ErBiW2O9 [Pnma] by vdW-DF2 (remark: 4f levels left out) -> calculated E_gap 2.81 eV
orthorhombic barium magnesium fluoride [Cmc2_1] by PBE0 -> calculated E_gap 9.93 eV; vs experiment: optical gap 9.5 eV (absorption onset from transmission and excitation spectra)
spinel Sc2CdS4 by PBE+D3 -> calculated E_gap 0.92 eV; vs experiment: optical gap 2.3 eV (spinel, optical absorption)
monoclinic Pb7O7BBr3 [C2/c], on the r2SCAN structure by r²SCANh -> calculated E_gap 2.89 eV
orthorhombic perovskite silver niobate [Pbcm] by optB86b-vdW -> calculated E_gap 1.65 eV; vs experiment: band gap 2.8 eV (polycrystal, UV-vis absorption)
rock-salt lithium iodide by r²SCAN+rVV10, corrected for spin-orbit coupling -> calculated E_gap 4.61 eV; vs experiment: band gap 6.1 eV (NaCl structure)
InNbO4 [P2/c] by hybrid DFT (HSE06) -> calculated E_gap 4.86 eV
aragonite (calcium carbonate) by RPBE -> calculated E_gap 4.36 eV
wurtzite cadmium selenide [P6_3mc] by r²SCAN+D4 -> calculated E_gap 1.13 eV; vs experiment: band gap 1.74 eV (α, 298 K)
wurtz-stannite copper zinc silicon sulfide, on the r2SCAN structure by PBEsol-1/2 -> calculated E_gap 2.67 eV; vs experiment: band gap 3.04 eV (orthorhombic, wurtzite-derived)
monoclinic thallium copper niobium selenide (Tl3CuNb2Se12) [P2_1/c] by HSE06, corrected for spin-orbit coupling (remark: it relaxed far from the starting structure) -> calculated E_gap 1.74 eV
NiCO3 [R-3c] by MS2 -> calculated E_gap 3.19 eV
tetragonal barium tungstate by HSE06, corrected for spin-orbit coupling -> calculated E_gap 6.37 eV
tetragonal potassium superoxide [I4/mmm] by r²SCAN0 -> calculated E_gap 3.50 eV
rhombohedral cesium germanium bromide, on the r2SCAN+rVV10 structure by evGW0 -> calculated E_gap 2.33 eV
Ba5Ta4O15 [P-3m1], on the r2SCAN structure by an optimally tuned hybrid with spin-orbit coupling -> calculated E_gap 5.11 eV; vs experiment: band gap 3.9 eV (layered perovskite type, powder)
orthorhombic lanthanum zirconium sulfide (La2ZrS5) [Pnma], on the r2SCAN structure by an optimally tuned hybrid with spin-orbit coupling -> calculated E_gap 2.02 eV
cotunnite (lead chloride) [Pnma], on the r2SCAN+rVV10 structure by G₀W₀@PBE -> calculated E_gap 5.35 eV; vs experiment: band gap 4.86 eV (orthorhombic, 5 K, from n=1 and n=2 excitons, assumed hydrogenic, exciton series)
cubic perovskite cesium lead chloride, on the r2SCAN+rVV10 structure by r²SCANh -> calculated E_gap 2.82 eV
hexagonal La2O2S [P-3m1], on the r2SCAN structure by G₀W₀@r²SCAN, plus r²SCAN's shift by spin-orbit coupling -> calculated E_gap 4.64 eV
half-Heusler TiPtSn [F-43m] by LAK -> calculated E_gap 1.02 eV
sylvanite AuAgTe4 by LAK -> calculated E_gap 0.11 eV; vs experiment: band gap 0 eV (metallic, no gap)
Pb3Bi2S6 [Cmcm] by vdW-DF3-opt2 -> calculated E_gap 0.68 eV
tetragonal indium aluminum phosphide (InAlP2) [I-42d] by PBE0 -> calculated E_gap 3.01 eV; vs experiment: In0.5Al0.5P (zincblende random alloy, F-43m): smallest direct gap 2.6 eV (film, low-temperature optical absorption)
orthorhombic barium mercury selenide (BaHgSe2) [Pmc2_1], on the r2SCAN+rVV10 structure by DD-RSH-CAM with spin-orbit coupling -> calculated E_gap 1.82 eV; vs experiment: band gap 1.56 eV (optical diffuse reflectance spectroscopy)
SrGa2S4 [Fddd], on the r2SCAN structure by an optimally tuned hybrid with spin-orbit coupling -> calculated E_gap 4.71 eV; vs experiment: band gap 4.4 eV (orthorhombic)
rock-salt barium oxide by HSE06+D3 -> calculated E_gap 3.16 eV; vs experiment: band gap 3.95 eV
wurtzite cadmium sulfide [P6_3mc] by optB86b-vdW -> calculated E_gap 1.07 eV; vs experiment: band gap 2.4 eV (bulk)
monoclinic Sb5O7I [P2_1/c] by r²SCAN+rVV10 -> calculated E_gap 2.98 eV; vs experiment: optical gap 3.3 eV (2MC, single crystal, 298 K, optical absorption edge)
RbAuCl4 [C2/c], on the r2SCAN+rVV10 structure by LC-ωPBE -> calculated E_gap 8.49 eV; vs experiment: optical gap 2.37 eV (layered ABX4 type, monoclinic, powder absorption spectroscopy)
defect chalcopyrite cadmium indium telluride [I-4] by optB88-vdW -> calculated E_gap 0.69 eV; vs experiment: band gap 1.15 eV (293 K, indirect, unpolarized, optical absorption)
hexagonal europium indium arsenide (EuIn2As2) [P6_3/mmc] by LAK -> calculated E_gap 0.00 eV; vs experiment: EuIn2As2 (P63/mmc): band gap 0.1 eV (doped, infrared interband onset)